Calculated properties

Task: estimate the HSE06+D3(BJ) result for trigonal NbSnS₂Se₂ (space group P-3m1, no. 164) (biaxial ε∥ = -2.4%, (0001) plane).
Answer: volume 20 Å³/atom

Q: What does PET-OMat-S (machine-learned potential) give for trigonal HfNb₂RuN₄ (space group P3m1, no. 156)?
A: The volume is 11 Å³/atom.

Task: estimate the HSE03 result for ScPdGe (space group P-62m).
Answer: volume 17 Å³/atom

Q: What does PBEsol give for Mg3ZnO4 (space group Imm2)?
A: The volume is 11 Å³/atom.

Q: What does PBEsol+D3(BJ) give for rhombohedral Mg₂HgZn₂Te₅ (space group R3m, no. 160) (at 2 GPa)?
A: The volume is 29 Å³/atom.

Q: What does r2SCAN give for rhombohedral Pb₄CdS₅ (space group R-3m, no. 166)?
A: The volume is 25 Å³/atom.

Task: estimate the HISS result for trigonal Cu₃Ir₄Si₂ (space group P-3m1, no. 164).
Answer: volume 12 Å³/atom

Task: estimate the LDA result for 8H-SiC (space group P63mc) (-1.5% uniaxial strain along [1-100]).
Answer: volume 10 Å³/atom
In experiments on unstrained SiC (8-layer polytype, P63mc), the volume is 10.34 Å³/atom (diffraction).